DFT results

Within HSE06, cubic sodium molybdate is found to have a volume of 13.5 Å³ per atom. When Na2MoO4 (Fd-3m) is measured, the volume is 13.50 Å³/atom (298 K, diffraction).